CaGa$_5$ (space group #216) | GGA-PBE | atomic volume 20.7 Å³/atom
BiSbSe$_2$Te (space group #160) | HSE | computed min. direct gap 0.685 eV; vs measured: BiSbSe2Te (tetradymite solid solution, R-3m): band gap 0.3 eV (77 K, scanning tunneling spectroscopy)
B3 AlP, (110) biaxial strain, ε = +2.4% | SevenNet-l3i5+D3(BJ) (machine-learned potential) (remark: without LO-TO splitting) | maximum zone-center phonon frequency (no LO-TO splitting) 395 1/cm; vs measured: unstrained AlP (zincblende, F-43m): zone-centre TO phonon 54.5 meV
RbSrFeO3 (space group Cmce) | PBE+U | net magnetic moment μ 0.00 μB per atom
Na$_2$AgI$_3$ (space group #164) | GGA-PBEsol | incompressibility 24 GPa
MgO, atomically thin sheet | GGA-PBEsol | ionisation energy 5.02 eV
Ag | GFN1-xTB (tight binding) | Voigt–Reuss–Hill shear modulus 23.98 GPa | aggregate Young's modulus Y (VRH) 67.18 GPa | C$_{11}$ 133.5 GPa | C$_{12}$ 102.9 GPa | C$_{44}$ 32.40 GPa; vs measured: shear modulus 27 GPa (isotropic), Young's modulus 82.7 GPa (isotropic), C11 122 GPa (cubic, 298 K), C12 92 GPa (cubic, single crystal, 298 K, adiabatic), C44 45.4 GPa (cubic, 298 K)
BaSnO$_2$ (space group #99), (001) biaxial strain, ε = -0.75% | r²SCAN | strain energy per atom 0.477 meV atom⁻¹ | avg. in-plane stress (+ = tension) -0.567 GPa
Co$_3$Pd$_3$Sb$_2$ (space group #99) | PET-OMat-S (machine-learned potential) | E$_{form}$ -0.12 eV per atom
Ge$_8$S$_2$Se$_5$Te (space group #6), [100] axis strained uniaxially by -1% | LDA | average electron effective mass 0.27 m_e
half-Heusler NiMnSb (space group F-43m), at 20 GPa | GGA-PBE | atomic volume 15.3 Å³/atom; vs measured: NiMnSb (F-43m) at ambient pressure: volume 17.35 Å³/atom (diffraction)
LuRu$_3$C (space group #221), (110) biaxial strain, ε = -1.2% | r²SCAN | density of states within about 0.2 eV of the Fermi energy 0.553 states/eV per atom | strain energy per atom 6.103 meV atom⁻¹ | avg. in-plane stress (+ = tension) -5.967 GPa